DFT results

| crystal | symmetry | system | theory | remark | result | experimental value |
|---|---|---|---|---|---|---|
| strontiofluorite (SrF₂) | - | under 10 GPa pressure | PBE | - | calculated bandgap energy 7.42 eV | - |
| tetragonal TiRhAl₂ | P4/mmm | - | r²SCAN | - | θD from the mean sound velocity 482.1 K | - |
| rock-salt SrSe | Fm3̄m | (001) biaxial strain, ε = +3% | optB88-vdW | - | V/N 32.5 A^3/atom | unstrained SrSe (Fm-3m): volume 30.23 Å³/atom (diffraction) |
| hexagonal CdSe | P6₃/mmc | - | PET-OMAD-S (machine-learned potential) | - | E_f -0.44 eV/atom | CdSe (P63mc): formation enthalpy -144.8 kJ/mol |
| zinc-blende GaAs | - | (001) biaxial strain, ε = +2.4% | PBEsol | - | speed of sound (shear waves, polycrystal) 2.830 km s⁻¹; θD from the mean sound velocity 326.8 K | unstrained GaAs (F-43m): transverse speed of sound 3.35 km/s (300 K), Debye temperature 360 K (300 K) |
| L12 AuCu₃ | Pm3̄m | - | PBEsol | - | bulk modulus B0 175 GPa | bulk modulus 152 GPa |
| tetragonal ordered Sc₀.₅Al₀.₅N | P4/mmm | ε_[110] = +3.6%, uniaxial | PBE | - | reciprocal of the direction-averaged inverse hole effective mass 0.304 m_e; energy relative to the unstrained structure 11.30 meV/atom; uniaxial normal stress (compression negative) 9.483 GPa | - |
| tetragonal BaO2 | I4/mmm | +2.4% biaxial strain in the (001) plane | PBEsol | - | V/N 16.6 A^3/atom | unstrained BaO2 (I4/mmm): volume 16.33 Å³/atom (diffraction) |
| Na3As-type Na₃Sb | - | - | HSE06@PBE | - | calculated bandgap energy 1.02 eV | band gap 1.1 eV (hexagonal, n-type photocathode) |
| tetragonal LiLuO₂ | I4₁/amd | - | PBEsol | - | bulk modulus B0 110 GPa | - |
| cubic TaC | - | under 12 GPa pressure | LDA | - | density of states within about 0.2 eV of the Fermi energy 0.298 states/eV per atom; mean Fermi speed 9.889 10⁵ m/s | - |
| galena (PbS) | - | - | PBEsol | - | modulus of rigidity (Hill average) 32.93 GPa; E_VRH 83.54 GPa; C11 148.6 GPa; C12 15.87 GPa; C44 19.75 GPa; ω_max(Γ) of the simulation cell 116.7 cm^-1 | shear modulus 34.3 GPa (treated as isotropic solid), Young's modulus 68.95 GPa (polycrystal, resonant ultrasound spectroscopy), C11 124 GPa (300 K), C12 29.8 GPa (galena, single crystal, 298 K), C44 24.8 GPa (300 K) |
| orthorhombic BN | Fmm2 | (010) biaxial strain, ε = -1.5% | GFN1-xTB (tight binding) | - | V/N 9.0 A^3/atom | unstrained BN (F-43m): volume 5.91 Å³/atom (diffraction) |
| tetragonal AgPN₂ | I4̄2d | - | PET-MAD-S 1.6 (machine-learned potential) | - | V/N 11.1 A^3/atom | - |
| tetragonal HfSnO₄ | I4₁md | - | PET-OMAD-S (machine-learned potential) | - | V/N 12.3 A^3/atom | - |
| Mg3BPb | Pm-3m | - | LDA (VWN) | - | density of states within about 0.2 eV of the Fermi energy 0.516 states/eV per atom | - |
| TiTaCu2 | P-6m2 | - | PET-OMAD-S (machine-learned potential) | - | lowest q = 0 optical phonon frequency ν_opt (minus sign if imaginary) 63.93 cm^-1 | - |
| rhombohedral BaTiO₃ | R3m | - | LDA | - | V/N 12.4 A^3/atom | volume 12.84 Å³/atom (diffraction) |
| stishovite (SiO₂) | - | ε_[100] = +1%, uniaxial | PBEsol | - | polycrystalline longitudinal sound velocity 11.58 km s⁻¹; speed of sound (shear waves, polycrystal) 7.064 km s⁻¹; θD from the mean sound velocity 1169 K | unstrained SiO2 (P42/mnm): transverse speed of sound 7.174 km/s (polycrystal, ultrasonic); unstrained SiO2 (stishovite, P42/mnm): longitudinal speed of sound 11.9 km/s, Debye temperature 1217 K (298 K, from elastic constants, from room-temperature elastic moduli) |
| delafossite CuLaO₂ | R3̄m | - | HSEsol | - | calculated direct gap Eg,dir 3.929 eV | - |
| cubic TiWRuNi | F4̄3m | - | PBE | - | V/N 14.3 A^3/atom | - |
| Heusler TiRu2Al | Fm-3m | - | PBE | - | E_f -0.77 eV/atom | - |
| fluorite-type PbF₂ | - | under 15 GPa pressure | PBEsol | without LO-TO splitting | ω_max(Γ) 315 cm^-1 | PbF2 (Fm-3m) at ambient pressure: highest zone-centre phonon 257 cm⁻¹ (300 K, Raman scattering) |
| rhombohedral NaTaN₂ | R3̄m | - | PBEsol | - | bulk modulus B0 144 GPa | - |
| C54-TiSi₂ | - | ε_[010] = -1.5%, uniaxial | LDA | - | V/N 13.4 A^3/atom | unstrained TiSi2 (Fddd): volume 14.14 Å³/atom (diffraction) |
| rhombohedral ordered In₀.₅Al₀.₅N | R3m | in the unit cell of GaAlN₂ | PBE | - | calculated bandgap energy 1.36 eV | In0.5Al0.5N (alloy, wurtzite, P63mc): optical gap 2.56 eV (film, sputtered on sapphire, degenerate n-type 10^20-10^21 cm-3, Burstein-Moss shifted) |
| antifluorite Li₂Se | Fm3̄m | ε_[001] = +1.6%, uniaxial | PBEsol | - | electron effective mass 0.37 m_e | - |
| cubic ordered Hf₀.₇₅Zr₀.₂₅N | Pm3̄m | - | PBEsol | - | density of states within about 0.2 eV of the Fermi energy 0.311 states/eV per atom; modulus of rigidity (Hill average) 168.0 GPa; E_VRH 420.5 GPa; C11 636.1 GPa; C12 104.7 GPa; C44 122.5 GPa | - |
| MoPt2-type VPt2 | Immm | - | PET-OMAD-S (machine-learned potential) | - | modulus of rigidity (Hill average) 116.3 GPa; E_VRH 303.8 GPa; isotropic Poisson ratio (VRH) 0.306; polycrystalline longitudinal sound velocity 4.913 km s⁻¹; speed of sound (shear waves, polycrystal) 2.596 km s⁻¹; θD from the mean sound velocity 357.2 K | - |
| T2-MgAl2C2 | P-3m1 | -3% uniaxial strain along [11-20], other dimensions held | GLLB-SC | - | calculated bandgap energy 3.17 eV | - |
| NaI | Fm-3m | - | GW (G0W0@PBE) | - | calculated bandgap energy 5.81 eV | band gap 5.8 eV |
| Cs2AgBiBr6 | Fm-3m | - | r²SCAN | - | modulus of rigidity (Hill average) 9.63 GPa; E_VRH 25.59 GPa; C11 41.76 GPa; C12 16.53 GPa; C44 8.02 GPa | Young's modulus 22.6 GPa, C11 44.52 GPa (single crystal, inelastic X-ray scattering), C12 19.4 GPa (single crystal, 293 K, Brillouin light scattering), C44 10.1 GPa (single crystal, 293 K, Brillouin light scattering) |